Computed values

Sc9WCo3P (#194) by PBE -> maximum local spin moment 0.000 μB
V2MoReSeS7, two-dimensional crystal, with the lattice vectors of W2MoReSeS7 by HSEsol -> maximum local spin moment 0.748 μB
Gd2O2S (#164), with the lattice vectors of Lu2O2S by LAK -> maximum local spin moment 6.696 μB; vs experiment: unstrained Gd2O2S (P-3m1): ordered moment = 6.78 μB (powder, for Gd, 1.8 K, magnetisation plateau above 12 T)
BiNiO3 (#161), ferromagnetically ordered by LDA (remark: doubtful) -> maximum local spin moment 0.229 μB; vs experiment: BiNiO3 (P-1): ordered moment = 1.76 μB (for Ni, 5 K, neutron powder diffraction)
CaCo9Cd2 (P4/mbm) by PBE -> maximum local spin moment 1.670 μB
BiMnO3 (#146) by r²SCAN (remark: not the ground state) -> maximum local spin moment 3.954 μB; vs experiment: BiMnO3 (monoclinic perovskite, C2): ordered moment = 3.2 μB (for Mn, 20 K, neutron powder diffraction)
KLaCrO3 (#5) by PBEsol -> maximum local spin moment 2.447 μB
Mn (#229) by PBE (remark: not the ground state) -> maximum local spin moment 0.812 μB; vs experiment: Mn (α, I-43m): ordered moment = 0.5 μB (for Mn, neutron diffraction)
AgCrSe2 (R3m), spins alternating (0001) planes by PBEsol -> maximum local spin moment 2.915 μB, energy relative to the FM-initialized state -1.53 meV per Cr atom; vs experiment: AgCrSe2 (layered R3m, ordered Ag): ordered moment = 2.58 μB (for Cr, 1.5 K, neutron powder diffraction)
BaMnAs (#19) by PBE -> maximum local spin moment 3.520 μB
Sr2TiMnO6 (P4/mmm), +2.4% uniaxial strain along [110] by PBEsol (remark: not the ground state) -> maximum local spin moment 2.325 μB, strain-induced change in total energy 5.533 meV atom⁻¹, stress along the uniaxial loading direction (positive for tension) 6.582 GPa
Cd4Mn7CoO16 (#115) by r²SCAN -> maximum local spin moment 4.220 μB